Simulation summary

CrMo3O12 (space group #6), on the lattice of WMo3O12; rVV10 (remark: doubtful); average nearest-neighbor distance: 1.755 Å; average distance from the Cr site to its 5 nearest neighbors: 1.863 Å
Ag2Se (space group #139), -0.5% biaxial strain in the (001) plane; PBE; cell volume per atom: 22.3 Å³ per atom; vs observed: unstrained Ag2Se (P212121): volume = 19.86 Å³/atom (290 K, diffraction)
Si3Ge2Sn (space group #156), -0.5% uniaxial strain along [0001]; PBE; N(E) within ~0.2 eV of EF: 0.064 states/eV per atom; energy relative to the unstrained structure: 0.252 meV atom⁻¹; stress along the uniaxial loading direction (positive for tension): -0.680 GPa
SnGeO4 (space group Cmmm), +1.8% shear strain between [001] and [010]; rigid-ion Morse (force field) (remark: without LO-TO splitting); maximum zone-center phonon frequency (no LO-TO splitting): 918 cm⁻¹